- Mg2ScNbO6 in R3: PBEsol volume 10.9 Å³ per atom
- Pb4SnTe5 in R-3m: LDA volume 31.8 Å³ per atom
- YRhTe in #216, -1.6% biaxial strain parallel to (111): PBEsol volume 22.0 Å³ per atom
- MgHg$_{2}$Zn$_{3}$Te$_{6}$ in #156, [0001] axis strained uniaxially by -1.2%: HSE06 volume 31.7 Å³ per atom
- CdZnTe$_{2}$ in #25, +1% biaxial strain parallel to (001): PET-OMat-S (machine-learned potential) volume 33.1 Å³ per atom
- SrGaAs in #156: PBEsol volume 25.2 Å³ per atom
- Ti$_{3}$TeSe in #63: r2SCAN+D3(BJ) volume 20.3 Å³ per atom
- AgBi$_{3}$S$_{6}$ in #2: HISS volume 24.5 Å³ per atom
- Cs$_{2}$RbAsF$_{6}$ in #225: PBEsol volume 20.7 Å³ per atom
- IrPdCuAl in #216, [110] axis strained uniaxially by -1%: HSE06 volume 13.3 Å³ per atom
- WNbRuCu in P2/m: r²SCAN volume 14.7 Å³ per atom
- Nb2PtAl3 in Cmmm, +1% biaxial strain in the (001) plane: HSE06 volume 16.0 Å³ per atom
- GaAl$_{3}$N$_{3}$As in #6: rMS-RPBEl volume 13.4 Å³ per atom
- YTiPO in #129: rSCAN volume 16.7 Å³ per atom
- Y2CuAgSn in Amm2, at 6 GPa: r²SCAN volume 21.0 Å³ per atom
- MoRh$_{2}$Zn in #47: r2SCAN+SOC volume 14.1 Å³ per atom
- Ba$_{2}$FeSbO$_{6}$ in #225: r²SCAN (remark: not the ground state) volume 13.3 Å³ per atom
- TiNi$_{3}$ in #69: PET-OMat-S (machine-learned potential) volume 11.7 Å³ per atom; vs experiment: TiNi3 (P63/mmc): volume 11.67 Å³/atom (diffraction)
- Li$_{2}$Ta$_{2}$SeS$_{3}$ in #156, [1$\bar{1}$00] axis strained uniaxially by +0.75%: PET-OMat-S (machine-learned potential) volume 16.5 Å³ per atom
- LaNiCuSi$_{2}$ in #119: TM volume 16.2 Å³ per atom
- Pb4SSeTe2 in R3m, at 3 GPa: r²SCAN volume 29.6 Å³ per atom
- PdAl$_{2}$F$_{6}$ in #225: LDA volume 12.7 Å³ per atom
- HfPtSSe$_{3}$ in #156, 1.5 GPa: rVV10 volume 22.7 Å³ per atom
- Ga$_{2}$Al$_{2}$B$_{2}$Sb$_{5}$P in #5: LDA volume 22.8 Å³ per atom
- BaLa$_{2}$ZnSe$_{5}$ in #140: PBEsol volume 26.2 Å³ per atom
- SrCaAuAs in F-43m: LDA volume 23.8 Å³ per atom
- Zr$_{2}$PtH$_{2}$ in #139: HSE06 volume 12.9 Å³ per atom
- CuAl in Pm-3m, +2.4% biaxial strain in the (001) plane: r²SCAN volume 12.9 Å³ per atom; vs experiment: unstrained CuAl (C2/m): volume 14.03 Å³/atom (diffraction)
- HfTiZnIn in P4mm, +2.4% biaxial strain in the (001) plane: HSE06 volume 18.6 Å³ per atom
- ScBr$_{2}$Cl in #12: HSE06+D3 volume 30.7 Å³ per atom
- SrCo$_{2}$Ge$_{2}$ in #69: HSE06 volume 17.2 Å³ per atom
- Al$_{2}$Si in #129: r²SCAN volume 16.1 Å³ per atom